First-principles data

Task: estimate the r2SCAN meta-GGA result for orthorhombic SrCa2Pd [Cmcm].
Answer: DOS(EF) 0.50 per eV per atom

Task: estimate the r2SCAN meta-GGA result for orthorhombic Zr3N4 [Pnma].
Answer: 44 component of the elastic stiffness tensor in Voigt notation 51.7 GPa, 55 component of the elastic stiffness tensor in Voigt notation 103 GPa and 66 component of the elastic stiffness tensor in Voigt notation 126 GPa

Q: What does HSE06 hybrid DFT give for monoclinic Zr5Te8 [C2/m]?
A: The bandgap calculated with spin–orbit coupling (SOC) is 0.00 eV.

Task: estimate the r²SCAN+SOC result for monoclinic PbHfGe2O7 [C2].
Answer: magnitude of the valence-band spin splitting 6 meV, spin splitting of the conduction band 57 meV and conduction-band spin-splitting coefficient α 0.35 eV Å

Q: What does r2SCAN meta-GGA give for rhombohedral SrZn(SeO4)2 [R-3]?
A: The E(VB) − E(VB−1) is 0.00 eV.

Task: estimate the r²SCAN+rVV10 result for C10H8Br2N2Zn [C2/c].
Answer: average net Bader charge per N atom -1.36 e, average net Bader charge per H atom 0.11 e, average net Bader charge per Zn atom 1.10 e, average net Bader charge per C atom 0.20 e and average net Bader charge per Br atom -0.62 e

Q: What does r2SCAN meta-GGA give for hexagonal ZrZnAl [P-6m2]?
A: The plasma energy ħω_p is 3.92 eV, the Fermi-surface rms average of vF is 5.50 ×10⁵ m/s, the ρ0λ product is 18.0 ×10⁻¹⁶ Ω m², the smallest intraband plasma frequency is 2.81 eV, the max. plasma freq. is 5.50 eV and the ρ0λ along the best axis is 9.58 ×10⁻¹⁶ Ω m².

Task: estimate the r2SCAN meta-GGA result for cubic SrCaMgZn [F-43m].
Answer: atomic volume 30.3 Å3/atom

Task: estimate the r2SCAN meta-GGA result for tetragonal PdPt9Cu2 [P4/mmm].
Answer: shear modulus of elasticity 79.1 GPa, Young's modulus (Y) 214 GPa, Poisson's ratio (μ) 0.36, density ρ 18.8 g/cc, bulk modulus (K) 248 GPa and universal anisotropy index (5G_V/GR + KV/KR − 6) 0.47

Task: estimate the HSE06 hybrid DFT result for monoclinic RbMnAuCl6 [C2].
Answer: calculated Eg (direct) 2.07 eV and bandgap calculated with spin–orbit coupling (SOC) 2.06 eV

Task: estimate the HSE06 hybrid DFT result for monoclinic C16H8F2N2O2 [P2_1/c].
Answer: calculated band gap Eg 1.46 eV
Experimentally, C16H8F2N2O2 (P21/c) has an optical gap of 1.66 eV (film, 20 nm, UV-vis absorption).

Task: estimate the r2SCAN meta-GGA result for Nb8W2Mo [C2/m].
Answer: ħω_p (intraband, unscreened) 6.28 eV, minimum principal-axis bare plasma energy ħω_p,min 6.14 eV, lowest plasmon energy 11.54 eV, −ε′/ε″ (633 nm) 0.16, total solar absorptance of an opaque surface 32 % and visible light transmittance of a 10 nm film 18 %

Task: estimate the r²SCAN+U result for InWO2 [C2/m].
Answer: plasma energy ħω_p 2.78 eV, Fermi-surface rms average of vF 4.93 ×10⁵ m/s, ρ0λ product 36.5 ×10⁻¹⁶ Ω m², smallest intraband plasma frequency 1.26 eV, max. plasma freq. 3.50 eV and ρ0λ along the best axis 26.1 ×10⁻¹⁶ Ω m²

Task: estimate the HSE06 hybrid DFT result for monoclinic C12H14Br2CdN2 [P2_1/c].
Answer: calculated Eg (direct) 4.55 eV and bandgap calculated with spin–orbit coupling (SOC) 4.21 eV

Q: What does r2SCAN meta-GGA give for tetragonal HfNi2Ir [P4/mmm]?
A: The average interband ε₂ between 800 and 2500 nm is 26.

Task: estimate the r²SCAN+rVV10 result for monoclinic HgBiSb [P2_1/m].
Answer: magnitude of the Sb quadrupole coupling constant 74.3 MHz and highest pure quadrupole resonance frequency of antimony 20.4 MHz

Q: What does r2SCAN meta-GGA give for orthorhombic LaMg5Ir2 [Immm]?
A: The total DOS at the Fermi energy calculated with SOC is 0.40 per eV per atom and the E_coh (SOC) is 3.55 eV/atom.

Task: estimate the r²SCAN+rVV10 result for cubic Ca2AgSb [Fm-3m].
Answer: DOS(EF) 0.041 per eV per atom

Task: estimate the r²SCAN+rVV10 result for tetragonal Fr2CuO2 [I4/mmm].
Answer: ħω_p (intraband, unscreened) 1.45 eV, minimum principal-axis bare plasma energy ħω_p,min 0.52 eV, lowest plasmon energy 1.02 eV, width Δ(ħω) of the transparency band above the plasmon 3.18 eV, −ε′/ε″ (633 nm) 0.28 and total solar absorptance of an opaque surface 78 %

Task: estimate the r2SCAN meta-GGA result for Ca3PtCu [Pmmn].
Answer: ρλ product along the least favorable axis 28.8 ×10⁻¹⁶ Ω m²

Task: estimate the HSE06 hybrid DFT result for monoclinic Na3Mn2SbS6 [C2/m].
Answer: calculated band gap Eg 1.19 eV

Q: What does r2SCAN meta-GGA give for hexagonal BaCo2Ga9 [P6/mmm]?
A: The calculated band gap Eg is 0.00 eV.

Task: estimate the r²SCAN+U+rVV10 result for monoclinic MgInTiCl6 [Cc].
Answer: formation energy per atom -1.76 eV/atom

Task: estimate the r2SCAN meta-GGA result for orthorhombic Ba4Pt3Au [Pmm2].
Answer: 5p orbital population per Ba atom (occupied states) 6.0, barycentre of the filled part of the Ba 5p band referenced to the Fermi energy -13.87 eV, 5d orbital population per Pt atom (occupied states) 9.5, barycentre of the filled part of the Pt 5d band referenced to the Fermi energy -2.51 eV, 5d orbital population per Au atom (occupied states) 9.8 and barycentre of the filled part of the Au 5d band referenced to the Fermi energy -4.83 eV